Task: estimate the rVV10 result for 2H-WS2 (space group P63/mmc) (remark: without LO-TO splitting).
Answer: ω<sub>max</sub>(Γ) 418 1/cm
Experiment gives WS2 (P63/mmc) a highest zone-centre phonon of 438 cm⁻¹ (at 300 K, by infrared reflectance, on a pressed pellet).

Task: estimate the r2SCAN result for In2Al5As6Sb (space group R3m) (-0.75% biaxial strain in the (0001) plane).
Answer: volume 25 Å³ per atom

Task: estimate the r2SCAN result for GaAlBAs<sub>3</sub> (space group P3m1) (+1.5% equibiaxial strain in (0001)).
Answer: cell length a 3.865 Å, cell parameter along the c axis 9.409 Å, crystallographic density D<sub>x</sub> 4.532 g/cc, average nearest-neighbour interatomic distance 2.283 Å, shortest As–neighbor distance in the first coordination shell 2.079 Å and longest As bond length in the first coordination shell 2.443 Å

Task: estimate the vdW-DF3-opt2 result for GeSiC (space group Imm2) (uniaxial [100] strain of +3%).
Answer: volume 15 Å³ per atom

Task: estimate the r2SCAN result for TiCo<sub>2</sub>In (space group Fm-3m) (using the HfCo<sub>2</sub>In cell parameters) (remark: doubtful).
Answer: min. optical phonon freq. at Γ (imag. as negative) 156.7 1/cm

Q: What does PBEsol give for CdIn<sub>4</sub>P<sub>4</sub>Se (space group R3m) (using the CdGa<sub>4</sub>P<sub>4</sub>Se cell parameters) (remark: doubtful)?
A: The average ε<sub>∞</sub> is 9.480 and the directionally averaged long-wavelength refractive index is 3.079.

Q: What does HLE17 give for MgGeN2 (space group R3m) (remark: doubtful)?
A: The harmonic mean of the directional hole effective masses is 0.614 m0.

Q: What does PBEsol give for CaCuF6 (space group R-3) (+1.6% biaxial strain in the (0001) plane, other dimensions held) (remark: doubtful: the average over energy may be far from the value at the Fermi level itself, and can even change the other way)?
A: The electronic DOS in a window of about ±0.2 eV centered on the Fermi energy is 0.665 states/eV per atom.

Q: What does HSE06 give for TaIrAl (space group Imma)?
A: The calculated band gap is 0.0 eV.

Q: What does vdW-DF-cx give for HfTi<sub>5</sub>N<sub>6</sub> (space group P4/mmm)?
A: The electronic DOS in a window of about ±0.4 eV centered on the Fermi energy is 0.397 states/eV per atom.

Q: What does PET-OMat-S (machine-learned potential) give for YRu<sub>2</sub>GeSi (space group I4mm)?
A: The formation energy per atom is -0.8 eV/atom.

Task: estimate the EAM (force field) result for W<sub>2</sub>NiAl<sub>3</sub> (space group R-3m) (remark: doubtful: it relaxed to a cell whose proportions differ from the given one's by over 8%).
Answer: min. optical phonon freq. at Γ (imag. as negative) 69.14 1/cm

Task: estimate the PET-OMAD-S (machine-learned potential) result for Sr<sub>3</sub>BeN<sub>2</sub>O (space group P4/mmm).
Answer: incompressibility 76 GPa

Q: What does r2SCAN give for In<sub>3</sub>Al<sub>2</sub>AsSb<sub>4</sub> (space group R3m) (-1% equibiaxial strain in (10-10))?
A: The volume is 31 Å³ per atom.

Task: estimate the rVV10 result for Pd2Se2IBr3 (space group Pm).
Answer: formation energy per atom -0.4 eV/atom

Q: What does WC give for LaCo<sub>2</sub>Ge<sub>2</sub> (space group I4/mmm)?
A: The volume is 17 Å³ per atom.